Calculated properties

TaNbMoNi (space group F$\bar{4}$3m, No. 216) | r2SCAN | atomic volume: 15.6 Å³/atom
SbSO (space group I4/mmm, No. 139) | PBEsol | atomic volume: 17.1 Å³/atom
CuAu-type In$_{0.5}$Ga$_{0.5}$As | r2SCAN | atomic volume: 25.5 Å³/atom
MgHfAg4 (space group Cmmm), at 6 GPa | r2SCAN | atomic volume: 17.1 Å³/atom
RhSn2 (space group I4/mcm) | HSE06 | atomic volume: 19.4 Å³/atom; vs experimental value: volume = 19.25 Å³/atom (diffraction)
titanium carbide (TiC) (space group P$\bar{6}$m2, No. 187) | HSE06 | atomic volume: 10.6 Å³/atom; vs experimental value: TiC (Fm-3m): volume = 10.13 Å³/atom (diffraction)
WMo3S8 (space group P-6m2) | HSE06+D3(BJ) | atomic volume: 16.7 Å³/atom
wurtzite cadmium oxide, +1.5% (10$\bar{1}$0) biaxial strain | LDA | atomic volume: 15.9 Å³/atom; vs experimental value: unstrained CdO (Fm-3m): volume = 12.95 Å³/atom (diffraction)
wurtz-stannite Ag$_{2}$CdSiS$_{4}$ | PET-OMAD-S+D3(BJ) (machine-learned potential) | atomic volume: 20.8 Å³/atom
MgMo2O4 (space group Fd-3m), at 6 GPa | r2SCAN | atomic volume: 10.8 Å³/atom
Ga$_{2}$Se$_{2}$Te (space group I4$_{1}$md, No. 109), +1.5% (100) biaxial strain | PET-OMat-S (machine-learned potential) | atomic volume: 31.0 Å³/atom; vs experimental value: unstrained Ga2Se2Te (I41md): volume = 28.26 Å³/atom (diffraction)
TiMoGeC3 (space group P3m1) | r2SCAN | atomic volume: 12.6 Å³/atom